We ran r2SCAN on a neutral Rh-site vacancy (site 1 of 4) in Co2 Rh9 Zn1 [#123] (supercell of 48 atoms) and found that its density of states within about 0.4 eV of the Fermi level is 1.054 states/eV per atom, its spin polarisation near the Fermi level is -25.75 %, its net spin moment of the cell is 31.82 μB and its largest spin moment on one atom is 2.259 μB.
We ran LDA (VWN) on Cr1 Mn1 Pt6 [#123] and found that its magnetic moment is 0.8 μB/atom.
We ran PET-OMat-S (machine-learned potential) on Pt replacing Si in Nb3 Si2 [#127] (1 out of 12) and found that its substitution energy is 0.4 eV.
When B1 Ca1 Ir1(100) [#12] (film thickness 10.4 Å) is calculated with PBEsol, the work function is 4.1 eV.
We ran LDA on Bi6Te7S [Cm] (remark: doubtful: it includes the strain energy of another functional's geometry) and found that its formation energy is -0.2 eV/atom.
When the (11-20) surface of Li4BaBi2 [R-3m] (12.1 Å film) is calculated with HSE06, the mean distance to the nearest neighbour is 2.881 Å, the distance between the film's outermost nuclei is 9.670 Å and the shortest distance between two atoms is 2.675 Å.
When MgSc2Au4Al [R-3m] is calculated with mBEEF, the density of states within about 0.4 eV of the Fermi level is 0.428 states/eV per atom.
We ran HISS on the (100) surface of Na2PdH4 [I4/mmm] (13.1 Å film) (remark: doubtful: it includes the strain energy of another functional's geometry) and found that its surface energy is 0.4 J/m2.
When Co2 Cu2 Fe2 Ge1 Sn3 [#25] is calculated with AM05, the magnetic moment is 0.2 μB/atom.
When Co3 Ta1(0001) [#194] (film thickness 10.3 Å) is calculated with r2SCAN, the density of states within about 0.2 eV of the Fermi level is 0.433 states/eV per atom, the spin polarisation near the Fermi level is -52.24 % and the largest spin moment on one atom is 1.414 μB.
When Pd6 Sb2 Si1(10-10) [#189] (film thickness 12.1 Å) is calculated with r2SCAN+SOC, the work function is 4.6 eV.
We ran mBEEF on a neutral Zr vacancy (site 2 of 2) in Zr6GaAl [P-6m2] (24-atom cell, from the pure elements) (remark: doubtful: it includes the strain energy of another functional's geometry) and found that its formation energy is 1.9 eV.
We ran LDA on Ag2 Ga1 Ge1 In1 O6 [#5] (remark: doubtful: it includes the strain energy of another functional's geometry) and found that its formation energy is -1.5 eV/atom.
When a neutral Ca-site vacancy in Al1 Ca2 Ga3 Ir4 [#115] (supercell of 30 atoms) is calculated with PBEsol, the density of states within about 0.4 eV of the Fermi level is 0.443 states/eV per atom.
When At1 Ba1 H1(100) [#129] (film thickness 14.2 Å) is calculated with PBEsol, the ionization potential is 4.3 eV.
When C2 Mo2 Nb1 W1(001) [#4] (film thickness 18.2 Å) is calculated with PBEsol, the surface energy is 3.5 J/m2.
We ran r2SCAN on Ge1 In1 N2 Zr4(11-20) [#187] (film thickness 6.5 Å) and found that its mean distance to the nearest neighbour is 2.332 Å, its distance between the film's outermost nuclei is 5.303 Å and its shortest distance between two atoms is 2.071 Å.
When Ag3 Au1 Pt2(0001) [#164] (film thickness 14.1 Å) is calculated with HSE06 (remark: doubtful), the density of states within about 0.2 eV of the Fermi level is 0.306 states/eV per atom.
We ran PBEsol on Ga2 Pd1 Sr1 Zn1 [#119] and found that its lowest optical phonon at the zone centre (negative if imaginary) is 40.28 cm⁻¹.
When In1 Mg1 Sc2(110) [#47] (film thickness 10.3 Å) is calculated with PBEsol, the density of states within about 0.2 eV of the Fermi level is 1.315 states/eV per atom.
When Ag1 As1 O3 [#12] is calculated with LDA, the volume is 12 Å³/atom. When Ag1 As1 O3 (Pca21) is measured, the volume is 13.57 Å³/atom (diffraction).
We ran PBEsol on Nb1 O5 Ta1(010) [#11] (film thickness 7.7 Å) and found that its ionization potential is 6.5 eV.
We ran HSE03+SOC on the (11-20) surface of In3Te [R-3m] (6.2 Å film) and found that its theoretical band gap is 0.0 eV.
We ran SevenNet-0 (machine-learned potential) on a neutral Se vacancy in Ni3InSnSe2 [R-3m] (28-atom cell, from the pure elements) and found that its formation energy is 1.6 eV.